DFT results

HSE06 gives Sc3AlN (space group P63/mmc) a lowest optical phonon frequency at Γ (imaginary shown as negative) of 125.6 1/cm.
r2SCAN predicts that AlZrSiN (space group P63mc) (on the lattice of AlTiSiN) (remark: doubtful: the average over energy may be far from the value at the Fermi level itself, and can even change the other way) has a DOS near E_F (about ±0.2 eV) of 0.503 states/eV per atom.
rev-vdW-DF2 predicts that beta-GaSe (space group P63/mmc) has an atomic volume of 25.0 Å³ per atom. As measured, it has a volume of 24.24 Å³/atom (diffraction).
SOGGA predicts that Ba2 Bi3 P1 Zn4 (space group C222) (biaxial ε_∥ = -1.5%, (001) plane) has an atomic volume of 24.4 Å³ per atom.